{"compound": "Li9Ge4", "space_group": "P63/mmc", "method": "MACE-MPA-0 (machine-learned potential)", "average volume per atom [Å³ per atom]": 15.9, "measured": "Li9Ge4 (Cmcm): volume 16.61 Å³/atom (diffraction)"}
{"compound": "tetragonal AlGaScN3", "space_group": "I4mm, No. 107", "system": "ε_biax = -3% in the (001) plane, all other strains zero", "method": "HSE06 hybrid DFT", "theoretical minimum direct energy gap [eV]": 1.845}
{"compound": "cubic PbHfO3", "space_group": "Pm-3m", "method": "PET-OMat-S (machine-learned potential)", "longitudinal sound velocity vl (polycrystalline) [km s⁻¹]": 5.302, "vt (polycrystal) [km s⁻¹]": 2.949, "Debye temperature from elastic constants [K]": 402.6}
{"compound": "greenockite (cadmium(II) sulfide)", "system": "ε_biax = +1.5% in the (0001) plane, all other strains zero", "method": "DFT (PBE)", "remark": "doubtful", "mean clamped-ion dielectric constant": 6.274, "isotropically averaged refractive index n(λ → ∞)": 2.505, "measured": "unstrained CdS (P63mc): electronic permittivity 5.38, refractive index 2.6 (at 500 nm, 298 K)"}
{"compound": "cubic AlLu4LiSe8", "space_group": "F-43m, No. 216", "method": "MACE-MPA-0 (machine-learned potential)", "average volume per atom [Å³ per atom]": 26.6}
{"compound": "cubic Sb2Hf2O7", "space_group": "Fd-3m, No. 227", "method": "RPBE", "remark": "doubtful: it includes the strain energy of another functional's geometry", "formation enthalpy [eV atom⁻¹]": -2.16}
{"compound": "orthorhombic CdCa3F8", "space_group": "Cmmm, No. 65", "system": "uniaxially strained by -2% along [001]", "method": "DFT (PBE)", "a-axis lattice constant [angstrom]": 7.885, "lattice parameter b [angstrom]": 11.05, "unit-cell edge length c [angstrom]": 3.816, "ρ [g/cm3]": 3.840, "average nearest-neighbor distance ⟨dNN⟩ [angstrom]": 2.362, "min. Ca–1NN distance [angstrom]": 2.361}
{"compound": "hexagonal LaH2Cl", "space_group": "P6/mmm, No. 191", "method": "DFT (PBEsol)", "CBM effective mass [m0]": 0.71}
{"compound": "tetragonal BFN", "space_group": "P4/mmm, No. 123", "system": "uniaxially strained by +2.4% along [001]", "method": "r2SCAN meta-GGA", "remark": "not the ground state", "density of states within about 0.2 eV of the Fermi energy [states/eV per atom]": 0.160, "spin polarisation near the Fermi level [%]": -61.14, "highest spin moment of any atom [Bohr magnetons]": 3.781, "strain energy Es [meV atom⁻¹]": 3.671, "longitudinal stress in uniaxial tension (+) or compression (−) [GPa]": 3.504}
{"compound": "rhombohedral GeSnBr2I2", "space_group": "R3m, No. 160", "system": "uniaxially strained by -1.2% along [1-100]", "method": "rev-vdW-DF2", "CBM effective mass [m0]": 0.35}
{"compound": "In3NAs2", "space_group": "P3m1", "method": "optB86b-vdW", "density of states within about 0.2 eV of the Fermi energy [states/eV per atom]": 0.128}
{"compound": "monoclinic Al4PAs3", "space_group": "Cm, No. 8", "system": "-1.5% biaxial strain parallel to (001)", "method": "DFT (PBEsol)", "ε(0)": 11.2}
{"compound": "hexagonal TiY3O6", "space_group": "P-62m, No. 189", "system": "+0.75% biaxial strain parallel to (0001)", "method": "DFT-LDA", "total magnetic moment per atom [μB/atom]": 0.07}
{"compound": "Bi4S3Te3", "space_group": "Cm", "system": "+2.4% biaxial strain in the (100) plane", "method": "PBE+D3(BJ)", "harmonic average of the effective mass of holes over crystal directions [m0]": 0.357, "strain energy Es [meV atom⁻¹]": 7.450, "mean in-plane normal stress in the tension-positive convention [GPa]": 1.664}
{"compound": "monoclinic AlGaIn2S6", "space_group": "Cm, No. 8", "method": "PBE0@PBE", "theoretical minimum direct energy gap [eV]": 3.257}
{"compound": "monoclinic H2PbO2", "space_group": "Cm, No. 8", "method": "r²SCAN+rVV10", "theoretical minimum direct energy gap [eV]": 2.845}
{"compound": "Ga3AlSb2As2", "space_group": "Pmm2", "system": "+3% biaxial strain in the (100) plane", "method": "r2SCAN meta-GGA", "average volume per atom [Å³ per atom]": 27.0}
{"compound": "W2Rh3Co3", "space_group": "Amm2", "method": "SevenNet-l3i5 (machine-learned potential)", "remark": "without LO-TO splitting", "highest optical phonon frequency at Γ [cm^-1]": 240}
{"compound": "tetragonal Zr2TiHfO8", "space_group": "I-42m, No. 121", "system": "+1.5% biaxial strain parallel to (001)", "method": "r2SCAN meta-GGA", "ε(0)": 38.9}
{"compound": "monoclinic MoTaS4", "space_group": "Cm, No. 8", "system": "+1.5% biaxial strain parallel to (100)", "method": "PBE+D3(BJ)", "average volume per atom [Å³ per atom]": 18.2}
{"compound": "trigonal InAl2Sc3N6", "space_group": "P31m, No. 157", "method": "DFT (PBEsol)", "wavenumber of the lowest-lying optical phonon at the Brillouin zone centre (negative if imaginary) [cm^-1]": 145.4, "mean clamped-ion dielectric constant": 6.308, "isotropically averaged refractive index n(λ → ∞)": 2.511, "ne − no": 0.038}
{"compound": "calcite-type ferrous carbonate", "system": "alternating spin-up and spin-down (0001) planes", "method": "r2SCAN meta-GGA", "remark": "doubtful: it includes the strain energy of another functional's geometry", "energy relative to the ferromagnetically initialized state [meV per Fe atom]": 40.39}
{"compound": "orthorhombic Al7CuCo4Rh2", "space_group": "Amm2, No. 38", "system": "applied [100]–[010] shear of +1.8%", "method": "MACE-MPA-0 (machine-learned potential)", "strain energy Es [meV atom⁻¹]": 1.523, "shear stress [GPa]": 2.187}
{"compound": "W3MoSe8", "space_group": "Pmm2", "system": "+3% biaxial strain in the (010) plane", "method": "optB88-vdW", "theoretical minimum direct energy gap [eV]": 1.140}